| formula | space group | system | functional | remark | result | expt. |
|---|---|---|---|---|---|---|
| Co3 Ir4 V1 | I4/mmm | - | PET-OMat-S (machine-learned potential) | - | formation energy -0.18 eV/atom | - |
| Co7 Fe2 Pt3 | Cm | - | EAM (force field) | - | volume 11.9 Å³/atom | - |
| BaSrO2 | P-6m2 | +2% uniaxial strain along [11-20] | AM05 | - | energy relative to the unstrained cell 2.171 meV/atom; uniaxial stress, positive in tension 1.845 GPa | - |
| Co8 Pt1 | I4/mmm | uniaxial ε_[110] = +1%, ε⊥ = 0 | MEAM (force field) | - | energy relative to the unstrained cell 1.029 meV/atom; uniaxial stress, positive in tension 2.786 GPa | - |
| Al3 Co3 Nb1 Ti1 | Pmm2 | at the lattice parameters of TiNbRu₃Al₃ | r2SCAN | - | calculated band gap 0.00 eV | - |
| Cu1 In4 O7 | C2/m | - | PBEsol | - | density of states within about 0.4 eV of the Fermi level 0.093 states/eV per atom | - |
| Cr1 N3 Ti2 | I4/mmm | -1.5% (001) biaxial strain | LAK | - | magnetic moment 0.33 μB/atom | - |
| K1 O6 Rb1 | C2/m | - | PBEsol | - | calculated band gap 0.00 eV | - |
| scandium orthoniobate (ScNbO₄) | I4₁/a | - | SCAN+rVV10 | - | energy relative to the P-4m2 structure -107.6 meV/atom | - |
| As1 P1 Sb2 Si2 Zn2 | C2 | +1.5% (001) biaxial strain | PBEsol | - | energy relative to the unstrained cell 3.890 meV/atom; mean in-plane stress, positive in tension 1.786 GPa | - |
| Ga3 O14 Sb1 Si2 Sr3 | P321 | at the lattice parameters of Ba₃Ga₃Si₂SbO₁₄ | r2SCAN | - | median energy of the optical transitions 10.70 eV | - |
| Al2 Bi1 Sb1 | P4̄m2 | at the lattice parameters of Ga₂SbBi | PET-OMAD-S (machine-learned potential) | - | shear modulus (Hill average) 25.80 GPa; Young's modulus (Hill average) 66.23 GPa; elastic constant C11 92.06 GPa; elastic constant C12 22.04 GPa; elastic constant C13 39.16 GPa; elastic constant C33 73.53 GPa | - |
| In2 Nb1 Ni12 V1 | I4/mmm | - | MS-PBEl | - | density of states within about 0.4 eV of the Fermi level 0.602 states/eV per atom | - |
| filled skutterudite LaOs₄As₁₂ | - | under uniaxial strain of -2.4% in the [111] direction | r2SCAN | - | lattice constant a 8.548 Å; density 9.572 g/cm³; mean distance to the nearest neighbour 2.494 Å; shortest distance from Os to its first shell of neighbours 2.442 Å; longest distance from Os to its first shell of neighbours 2.461 Å; mean transverse strain 0.645 % | unstrained LaOs4As12 (filled skutterudite, Im-3): a = 8.544 Å |
| Ge6 S1 Se4 Te1 | Cm | at a pressure of 4.5 GPa | HSE06 | - | longest distance from S to its first shell of neighbours 3.000 Å; change in volume -9.470 % | - |
| carbon (C) | I4/mmm | - | HSE06+D3(BJ) | - | volume 7.0 Å³/atom | C (Fd-3m): volume = 5.67 Å³/atom (293 K, diffraction) |
| Bi2S3 | P31c | - | LDA | - | electron effective mass 0.24 m_e | Bi2S3 (Pnma): electron mass = 0.76 m_e (polycrystal, 3.4e+19 carriers per cm³, 295 K) |
| PbSnBeSe3 | I4mm | - | PBEsol+SOC | doubtful: it includes the strain energy of another functional's geometry | formation energy -0.28 eV/atom | - |
| IF5 | Cmc21 | at 2 GPa | HSE06+D3 | - | calculated smallest direct gap 6.337 eV | - |
| MgMoF6 | P63/mmc | - | PET-OMat-S (machine-learned potential) | without LO-TO splitting | highest zone-center phonon 691 cm-1 | - |
| Ca2CdO3 | P-3m1 | on the lattice of Ca2MgO3 | GW (G0W0 from r²SCAN) | - | calculated band gap 4.78 eV | - |
| Pb2 Se1 Te1 | P4mm | - | PET-MAD-S 1.6 (machine-learned potential) | - | formation energy -0.41 eV/atom | - |
| Ag1 Li1 Pb2 S3 | Cm | - | r2SCAN | - | lowest optical phonon at the zone centre (negative if imaginary) 37.77 cm⁻¹; mean electronic relative permittivity 8.456; long-wavelength refractive index (mean over directions) 2.908 | - |
| zinc silicon diphosphide (ZnSiP₂) | Pna2₁ | uniaxial ε_[100] = +1.5%, ε⊥ = 0 | PBEsol | - | median energy of the optical transitions 4.246 eV; energy relative to the unstrained cell 2.106 meV/atom; uniaxial stress, positive in tension 2.501 GPa | - |
| Al1 Ba4 In1 Sb2 Sn2 | Pm | at the lattice parameters of Ba₄AlInSn₂As₂ | PBEsol | - | density of states within about 0.2 eV of the Fermi level 0.235 states/eV per atom | - |
| C₇H₇FO₄ | P1̄ | - | HSE06+BSE | - | binding energy of the lowest direct exciton 1.642 eV; energy of the lowest bright exciton 2.275 eV | - |
| As1 S2 Sc1 | C2/c | - | r2SCAN | - | volume 22.1 Å³/atom | - |
| PdPbS4 | P2/m | - | LDA | - | density of states within about 0.2 eV of the Fermi level 0.317 states/eV per atom | - |
| C₃H₉ClPb | P2₁/m | at a pressure of 4 GPa | r²SCAN+D3(BJ) | - | calculated band gap 4.26 eV | - |
| Ba1 Li4 Sb2 | R3̄m | - | HSE03 | - | onset of strong absorption (10 per μm) 1.902 eV; reflectance at 589 nm 37.07 %; refractive index at 589 nm 3.805; extinction coefficient at 589 nm 1.048; refractive index at 193 nm 0.960; extinction coefficient at 193 nm 1.894 | - |
| C3 Ge2 Sn3 | Pm | under uniaxial strain of +0.75% in the [100] direction | r2SCAN | - | longest distance from C to its first shell of neighbours 2.252 Å; mean transverse strain -0.214 % | - |
| C₁₃H₁₂N₂O₂ | P1̄ | at a pressure of 2 GPa | HSE06+D3(BJ) | - | calculated smallest direct gap 3.555 eV | - |